Calculated properties

## LaCuGa2Al (space group I-4m2)
DFT-r2SCAN results
density: 6.394 g/cm³
mean distance to the nearest neighbour: 2.681 Å
lattice constant a: 4.221 Å
lattice constant c: 10.75 Å
mean distance from the Cu site to its 4 nearest neighbours: 2.543 Å

## ordered Si0.5Ge0.5SSe (space group No. 164)
rVV10 results
energy of formation: -0.29 eV/atom

## Pt9Al2Sn (space group No. 164)
DFT-HSE06 results
bulk modulus: 242 GPa

## Zn2GeTe4 (space group No. 121), uniaxial strain ε = -1.5% along [100]
DFT-HSE06 results
calculated smallest direct gap: 1.765 eV
energy relative to the unstrained cell: 0.709 meV/atom
uniaxial stress, positive in tension: -0.482 GPa

## dilithium peroxide (space group No. 12), uniaxial strain ε = -3.6% along [010]
SCAN results
volume: 8.6 Å³/atom
measured: unstrained LiO (P63/mmc): volume = 8.47 Å³/atom (diffraction)

## nickel monogermanide (space group No. 129), (110)-plane biaxial strain: -1.5%
rVV10 results
density of states within about 0.2 eV of the Fermi level: 0.350 states/eV per atom
mean Fermi velocity: 5.392 10⁵ m/s
energy relative to the unstrained cell: 5.742 meV/atom
mean in-plane stress, positive in tension: -4.662 GPa

## trirutile MgBi2O6, uniaxial strain ε = +3% along [001]
DFT-HSE06 results
calculated band gap: 0.84 eV
measured: MgBi2O6 (P42/mnm): optical gap = 1.8 eV (at an unstated temperature, on a degenerate n-type polycrystal)

## ZrPdIn (space group No. 63)
r2SCAN+D3(BJ)-ATM results
energy of formation: -0.63 eV/atom

## LaAg2Al2 (space group No. 139), (110)-plane biaxial strain: +1.5%
PET-MAD-S 1.6 (machine-learned potential) results
remark: doubtful: it relaxed to a cell whose proportions differ from the given one's by over 8%
energy relative to the unstrained cell: 3.067 meV/atom
mean in-plane stress, positive in tension: 1.606 GPa

## AgZnAsS4 (space group No. 82)
AM05 results
energy of formation: -0.19 eV/atom

## BaMgZn (space group No. 129), lattice parameters set to BaMgAu values
DFT-PBEsol results
calculated band gap: 0.00 eV

## L10 AuCu (space group No. 123)
AM05 results
remark: without LO-TO splitting
top optical phonon: 204 cm-1

## Na2InPS4 (space group No. 121)
DFT-r2SCAN results
remark: doubtful
mean electron mass: 1.15 m_e

## ScSbSeTe2 (space group No. 12)
HSE06+D3(BJ) results
calculated band gap: 0.99 eV

## In3PtSn8 (space group No. 221)
DFT-HSE06 results
lowest optical phonon at the zone centre (negative if imaginary): 45.10 cm⁻¹

## Hf3VC2Si2 (space group No. 156)
DFT-r2SCAN results
volume: 14.4 Å³/atom